Calculations on ordered Ga0.8Al0.2P (space group R3m, No. 160) (at the lattice parameters of In4AlP5) with PBE yield a computed smallest direct gap of 0.310 eV.
Experiment gives As (Cmce) a volume of 22.43 Å³/atom (diffraction). Calculations on As (arsenic) (space group Cmce, No. 64) with PBE+D3(BJ) yield a volume of 22 Å³/atom.
Calculations on Co4Pd3Ni (space group Amm2) with LAK yield a density of states within about 0.2 eV of the Fermi level of 0.742 states/eV per atom, a spin polarisation near the Fermi level of -68.26 % and a largest spin moment on one atom of 2.090 μB.
With PBEsol, we obtain for Mg4Cd3O7 (space group Imm2, No. 44) a computed smallest direct gap of 1.181 eV.
Calculations on ordered InSb0.75As0.25 (space group P3m1, No. 156) with PET-MAD-S 1.6 (machine-learned potential) yield a volume of 33 Å³/atom.
Calculations on CoRu (space group R-3m, No. 166) (at the lattice parameters of RuIr) with LDA yield a density of states within about 0.2 eV of the Fermi level of 1.632 states/eV per atom, a mean Fermi velocity of 3.545 10⁵ m/s, a spin polarisation near the Fermi level of -18.87 % and a largest spin moment on one atom of 1.176 μB.
Calculations on Al4Co2MoW (space group Pmm2, No. 25) with PBE (remark: not the ground state) yield a volume of 14 Å³/atom.
With PBEsol, we obtain for Mo2WNbTa2 (space group Cmm2, No. 35) (biaxially strained by -0.5% in the (100) plane) a volume of 16 Å³/atom.